Simulation summary

Formula & Space group & Method & Remark & Result & experiment \\
\hline
samarium rhodium germanide Sm$_{2}$Rh$_{3}$Ge$_{5}$ & #72 & DFT (r2SCAN) & - & bulk modulus 134 GPa & - \\
Ca$_{2}$Rh$_{3}$Ga$_{5}$ intermetallic & #72 & DFT (r2SCAN) & - & mean Bader charge (Ca) 1.39 e; mean Bader charge (Rh) -1.01 e; mean Bader charge (Ga) 0.05 e & - \\
KHPo & #6 & r2SCAN+rVV10 & - & volume 30 Å³/atom & - \\
Ba2SrPt4Sn3 & P-4m2 & DFT (r2SCAN) & - & resistivity times mean free path along worst axis 34.6 ×10⁻¹⁶ Ω m² & - \\
manganese gallium sulfide Mn$_{2}$Ga$_{2}$S$_{5}$ & #164 & r2SCAN+rVV10 & - & distance to the next valence band of its spin 0.34 eV & - \\
CrAlSbO₆ & P4₂nm & r2SCAN+U & - & field gradient Vzz (Al) 0.63 ×10²¹ V/m²; field gradient's asymmetry (Al) 0.42; quadrupole coupling size (Al) 2.22 MHz; highest NQR line (Al) 0.644 MHz; field gradient Vzz (Cr) -9.89 ×10²¹ V/m²; field gradient's asymmetry (Cr) 0.29 & - \\
delafossite silver aluminum oxide & #166 & hybrid DFT (HSE06) & - & computed least direct gap 4.16 eV; computed band gap with spin-orbit coupling 2.79 eV & optical gap = 3.6 eV (powder, diffuse reflectance) \\
Y3Sc2 & C2/c & DFT (r2SCAN) & - & plasma frequency 2.46 eV; rms Fermi velocity 2.71 ×10⁵ m/s; resistivity times mean free path 23.7 ×10⁻¹⁶ Ω m²; lowest plasma frequency 2.17 eV; highest plasma frequency 2.95 eV; resistivity times mean free path along best axis 16.9 ×10⁻¹⁶ Ω m² & - \\
calcium manganese fluoride Ca$_{2}$MnF$_{6}$ & #136 & r2SCAN+U & - & quadrupole coupling size (Mn) 20.7 MHz; highest NQR line (Mn) 6.07 MHz & - \\
MgTaPd4 & C2/m & DFT (r2SCAN) & - & unscreened plasma energy of free electrons 4.77 eV; least unscreened plasma energy over polarisations 3.76 eV; lowest plasmon 10.17 eV; sunlight absorbed by an opaque piece 40 %; daylight through a 10 nm film 22 %; width of hyperbolic range 0.00 eV & - \\
cobalt chromium iodide CoCrI$_{6}$ & #15 & r2SCAN+U+rVV10 & - & states at the Fermi level per eV per atom of its element (Co 3d) 0.26; states at the Fermi level per eV per atom of its element (Cr 3d) 0.17; states at the Fermi level per eV per atom of its element (I 5p) 1.07 & - \\
FrIBr6 & C2/m & r2SCAN+rVV10 & - & energy above hull 57 meV/atom; density 4.37 g/cm³; formation energy with spin-orbit coupling -0.510 eV/atom & - \\
barium terbium oxide BaTb$_{2}$O$_{4}$ & #62 & r2SCAN shifted to the HSE06 gap & 4f levels left out & onset of direct absorption at 1 per μm 5.30 eV; computed onset above band gap 0.58 eV; onset of direct absorption at 10 per μm 6.38 eV; direct absorption at 589 nm 0.00 per μm; efficiency of an ideal solar cell 0.5 μm thick by direct absorption 0.0 % & - \\
YZrCu$_{6}$ intermetallic & #25 & DFT (r2SCAN) & - & electrons per atom (filled shells, Y 4d) 2.4; band centre from the Fermi level (filled shells, Y 4d) -2.46 eV; electrons per atom (filled shells, Zr 4d) 3.4; band centre from the Fermi level (filled shells, Zr 4d) -2.33 eV; electrons per atom (filled shells, Cu 3d) 9.7; band centre from the Fermi level (filled shells, Cu 3d) -3.20 eV & - \\
C7H6ClN5Zn & Cc & r2SCAN+rVV10 shifted to the HSE06 gap & - & refractive index at 589 nm (at 42° from c) 1.65; refractive index at 589 nm (at 31° from a) 1.81; refractive index at 589 nm (along b) 1.83 & - \\
potassium nickel palladium oxide K$_{2}$NiPd$_{2}$O$_{6}$ & #12 & r2SCAN+U & - & bulk over shear modulus 2.00; longitudinal sound speed 5.63 km/s; transverse sound speed 3.09 km/s; mean sound speed 3.44 km/s; Debye temperature 431 K; minimum lattice thermal conductivity 1.2 W/(m K) & - \\
rubidium chromium rhodium oxide RbCr$_{2}$RhO$_{8}$ & #12 & hybrid DFT (HSE06) & - & computed least direct gap 2.35 eV; computed band gap with spin-orbit coupling 2.13 eV & - \\
LiYSiO$_{4}$ & #62 & DFT (r2SCAN) & - & field gradient Vzz (Li) -0.062 ×10²¹ V/m²; field gradient's asymmetry (Li) 0.42; quadrupole coupling size (Li) 0.060 MHz; highest NQR line (Li) 0.031 MHz; field gradient Vzz (Y) 8.29 ×10²¹ V/m²; field gradient's asymmetry (Y) 0.19 & - \\
La7Y5Nb4O28 & Pm & DFT (r2SCAN) & - & mean Bader charge (La) 2.15 e; mean Bader charge (Y) 2.25 e; mean Bader charge (Nb) 2.89 e; mean Bader charge (O) -1.35 e & - \\
potassium lithium uranium telluride KLiUTe$_{3}$ & #63 & r2SCAN+rVV10 & - & quadrupole coupling size (Li) 0.029 MHz; highest NQR line (Li) 0.016 MHz & - \\
Ca$_{2}$Pd$_{4}$CuGa$_{3}$ intermetallic & #115 & DFT (r2SCAN) & - & states at the Fermi level 0.36 per eV per atom & - \\
MgNbNi$_{6}$ intermetallic & #123 & DFT (r2SCAN) & - & interband ε2 (0.5 eV) 28; interband ε2 (0.75 eV) 38; interband ε2 (1 eV) 51; interband ε2 (1.25 eV) 54; interband ε2 (1.5 eV) 49; interband ε2 (2 eV) 38 & - \\
ZnCoTi(PO$_{4}$)$_{3}$ & #161 & r2SCAN+U & - & electrons per atom (filled shells, P 3p) 1.0; band centre from the valence band top (filled shells, P 3p) -5.26 eV; electrons per atom (filled shells, O 2p) 5.1; band centre from the valence band top (filled shells, O 2p) -3.05 eV & - \\
Y$_{5}$Rh$_{2}$In intermetallic & #140 & DFT (r2SCAN) & - & volume 26 Å³/atom & - \\
manganoblödite (Na$_{2}$Mn(SO$_{4}$)$_{2}$·4H$_{2}$O) & - & r2SCAN+U & - & bulk modulus 37 GPa & - \\
Ti2Fe2Ni2GaAl & P-4m2 & DFT (r2SCAN) & - & interband ε2 (3 eV) 23; interband ε2 (5 eV) 8.8 & - \\
Co$_{2}$Si(P$_{2}$O$_{7}$)$_{2}$ & #15 & r2SCAN+U & - & elastic constant (C46) 3.5 GPa & - \\
rubidium thallium yttrium chloride Rb$_{2}$TlYCl$_{6}$ & #14 & r2SCAN+rVV10 & - & electron mass (along b) 0.70 m_e; electron mass (at 2° from a) 1.1 m_e; electron mass (at 2° from the normal to the ab plane) 2.0 m_e & - \\
CoZrF$_{6}$ (cobalt zirconium hexafluoride) & #166 & r2SCAN+U & - & hole mass (in the ab plane) 33 m_e; hole mass (along c) 29 m_e & - \\
K2ThBr2Cl4 & I4/mmm & r2SCAN+rVV10 & - & highest NQR line (Cl) 0.711 MHz & - \\
TaNi$_{2}$Ir intermetallic & #123 & DFT (r2SCAN) & - & quadrupole coupling size (Ni) 11.6 MHz; highest NQR line (Ni) 6.23 MHz & - \\
Sr$_{3}$MgGe$_{2}$O$_{8}$ & #15 & r2SCAN shifted to the HSE06 gap & - & onset of direct absorption at 1 per μm 5.81 eV; computed onset above band gap 0.15 eV; onset of direct absorption at 10 per μm 6.44 eV; direct absorption at 589 nm 0.00 per μm; efficiency of an ideal solar cell 0.5 μm thick by direct absorption 0.0 % & - \\